First-principles data

[r²SCAN] vanadium dioxide(M1) (No. 14): formation energy per atom = -2.62 eV/atom [experiment: formation enthalpy -717.6 kJ/mol, or -2.479 eV/atom (298.15 K)]
[HSE] Pb3TiO5 (No. 4): formation energy per atom = -1.77 eV/atom
[r²SCAN] LaPd2Ga2 (P4/nmm): formation energy per atom = -0.87 eV/atom
[r2SCAN+rVV10] GaGe2Sb (No. 160): formation energy per atom = -0.04 eV/atom
[r²SCAN] Tb2PdAl4Ge2 (I4/mmm): formation energy per atom = -0.73 eV/atom
[r²SCAN] ScCoB4 (No. 55): formation energy per atom = -0.65 eV/atom
[r²SCAN] NpPd8 (No. 139): formation energy per atom = -0.39 eV/atom
[r2SCAN+U] Ca4Fe9O17 (P1): formation energy per atom = -2.13 eV/atom
[HSE] Sr3WO6 (tristrontium tungstate) (No. 9): formation energy per atom = -2.78 eV/atom
[r²SCAN] LuTiTaO6 (No. 14): formation energy per atom = -3.45 eV/atom
[r²SCAN] Nb5In (C2/m): formation energy per atom = 0.01 eV/atom
[r²SCAN] Mg5Pd2 (No. 194): formation energy per atom = -0.47 eV/atom [experiment: formation enthalpy -328 kJ/mol (Mg5Pd2 intermetallic, 298 K, solution calorimetry in liquid Al)]